First-principles data

| Compound | Space group | Theory | Mean atomic volume [Å^3/atom] | observed |
|---|---|---|---|---|
| CsPtPS4 | I4/mcm, tetragonal | PBE | 35 | - |
| LiCaC2N | Cmc21 | PBEsol | 12 | - |
| Ca2HgO3 | R-3m | r2SCAN | 16 | - |
| LuGaO3 | R-3, rhombohedral | HSE06 | 12 | - |
| ScTiC2 | R-3m, rhombohedral | r2SCAN | 11 | - |
| GdAu | Pnma, orthorhombic | r2SCAN | 24 | GdAu (Pm-3m): volume = 23.19 Å³/atom (diffraction) |
| SiBO3F | R3, rhombohedral | r2SCAN | 28 | - |
| CaCu3S4 | P-3m1 | r2SCAN | 19 | - |
| TmPt4Ag | F-43m, cubic | r2SCAN | 18 | - |
| Cs2VSb2 | Ibam, orthorhombic | r²SCAN+rVV10 | 42 | - |
| Na2Fe11O17 | R-3m, rhombohedral | r²SCAN+U | 12 | - |
| ZrNbBe2B2 | P63/mmc | r2SCAN | 11 | - |
| Si4H | Cmce, orthorhombic | PBE | 20 | - |
| KTiF4 | Cmcm, orthorhombic | r²SCAN+rVV10 | 15 | - |
| Cs2FeO(PO4) | C2221 | r²SCAN+U | 20 | - |
| ordered ZnSe0.5S0.5 | P63mc, hexagonal | r2SCAN | 21 | - |